Calculated properties

1. FrInTe₂ (space group P6₃/mmc, No. 194): SCAN (remark: doubtful) conduction-band effective mass 0.31 m0
2. V₅Mo (space group P3̄m1, No. 164), biaxially strained by -1.2% in the (0001) plane: DFT (PBEsol) average volume per atom 13.2 Å³/atom
3. BeGaAlTe₄ (space group I4̄, No. 82): r2SCAN meta-GGA frequency of the lowest Γ-point optical mode (negative values denote imaginary frequencies) 72.82 cm-1
4. Ca₂PbTe₃ (space group Immm, No. 71): DFT (PBEsol) calculated E_gap 1.65 eV
5. Nb₈Cu₂AlIn (space group P422, No. 89): r2SCAN-L average DOS within approximately ±0.4 eV of the Fermi level 0.894 states/eV per atom, energy relative to the composition-weighted average of Nb₄CuIn and Nb₄CuAl in their I422 forms -11.23 meV per atom
6. V₂PtSi₂ (space group Immm, No. 71): DFT (PBEsol) calculated E_gap 0.00 eV
7. In₃GaAsSb₃ (space group R3m, No. 160): DFT (PBEsol) Voigt–Reuss–Hill shear modulus 23.15 GPa, VRH Young's modulus 59.65 GPa, C11 80.82 GPa, C12 31.54 GPa, C13 27.10 GPa, C33 89.77 GPa
8. AgGaSe2 (space group P-4m2): GAM ΔH_f -0.39 eV per atom; vs experimental value: AgGaSe2 (I-42d): formation enthalpy = -239.4 kJ/mol (298 K, EMF)
9. NbTi₂Ru (space group P4/mmm, No. 123): DFT (PBEsol) average volume per atom 15.5 Å³/atom
10. Sr₂CuO₃ (space group Immm, No. 71), biaxially strained by +2.4% in the (001) plane: DFT (PBEsol) average volume per atom 14.7 Å³/atom; vs experimental value: unstrained Sr2CuO3 (Immm): volume = 14.54 Å³/atom (diffraction)
11. HfNbSe₄ (space group P2/m, No. 10): r2SCAN+D3(BJ) calculated E_gap 0.00 eV
12. GaBr₂I (space group P1̄, No. 2), at 4 GPa: HSE06+D3 largest Ga–ligand distance in the first coordination shell 2.277 Å, change in cell volume -25.17 %
13. Pb₄SSe₂Te (space group Cmmm, No. 65): PET-OMat-S (machine-learned potential) average volume per atom 30.5 Å³/atom
14. CaSiN₂ (space group I4̄2d, No. 122): G0W0+BSE E_b^exc of the direct-exciton ground state 0.523 eV, E_X (lowest bright state) 5.819 eV, refractive index n at 589 nm with electron-hole interaction 2.191
15. LaRuZn (space group P6̄m2, No. 187): LAK (remark: doubtful) average Fermi velocity 3.611 10⁵ m/s
16. RhNiMgIn (space group Pmmm, No. 47): OFR2 average DOS within approximately ±0.4 eV of the Fermi level 0.358 states/eV per atom
17. In₃CrNi₂O₆ (space group C2/m, No. 12): HSE06 hybrid DFT ΔH_f -1.21 eV per atom
18. Pd₇Cd (space group Fm3̄m, No. 225), uniaxial strain ∥ [110]: +1.2%: MACE-MPA-0 (machine-learned potential) (remark: without LO-TO splitting) highest optical phonon frequency at Γ 202 cm-1
19. SrLa₂ZrO₆ (space group R3̄, No. 148): r2SCAN meta-GGA frequency of the lowest Γ-point optical mode (negative values denote imaginary frequencies) 110.0 cm-1, mean high-frequency relative permittivity 4.141, direction-averaged n(0) 2.035, refractive index difference n_e − n_o -0.041
20. BeMg₃Te₂S₂ (space group Cm, No. 8): HSE06 hybrid DFT calculated E_gap 2.52 eV
21. AgTaWMo (space group Cmm2, No. 35): EAM (force field) Voigt–Reuss–Hill shear modulus 75.38 GPa, VRH Young's modulus 199.6 GPa, Poisson's ratio (Hill) 0.324, v_L (polycrystal) 4.557 km/s, isotropic aggregate V_S 2.325 km/s, Debye temperature from elastic wave velocities 302.1 K
22. Li₂HgSnSeTe₃ (space group Cm, No. 8), uniaxial strain ∥ [010]: +2.4%: GW (G0W0@r2SCAN) calculated E_gap 1.38 eV
23. Y₃ZnAl₃Si₂ (space group P6̄2m, No. 189): r2SCAN meta-GGA average DOS within approximately ±0.2 eV of the Fermi level 0.357 states/eV per atom
24. Y₄Ga₃Si (space group Cm, No. 8): r2SCAN meta-GGA ΔH_f -0.83 eV per atom
25. SrW₂O₆ (space group C2/m, No. 12), biaxially strained by -1.5% in the (001) plane: HISS+SOC frequency of the lowest Γ-point optical mode (negative values denote imaginary frequencies) 115.8 cm-1
26. Ba₃As₂P₄N₈O₆ (space group P1̄, No. 2), uniaxial strain ∥ [001]: -1.2%: MACE-MPA-0 (machine-learned potential) energy difference ΔE with respect to the unstrained lattice 0.902 meV per atom, uniaxial stress (tension positive) -1.721 GPa
27. Cs₄TlBr₅ (space group I4, No. 79), biaxially strained by +1% in the (001) plane: DFT (PBEsol) (remark: without LO-TO splitting) highest optical phonon frequency at Γ 82 cm-1
28. Be₄CdTe₅ (space group I4̄m2, No. 119), uniaxial strain ∥ [001]: -0.8%: HSE06 hybrid DFT mean transverse strain ε_trans 0.255 %
29. Ni₂ZrGe₂ (space group I4/mmm, No. 139): HSE06 hybrid DFT frequency of the lowest Γ-point optical mode (negative values denote imaginary frequencies) 112.8 cm-1
30. MgZrRuAg (space group P4mm): r2SCAN meta-GGA calculated E_gap 0.00 eV
31. HfTa₃Nb₄ (space group P4/mmm, No. 123): r2SCAN meta-GGA ΔH_f 0.05 eV per atom
32. SrCaO₂ (space group Pnma, No. 62): SevenNet-0 (machine-learned potential) (remark: without LO-TO splitting) highest optical phonon frequency at Γ 525 cm-1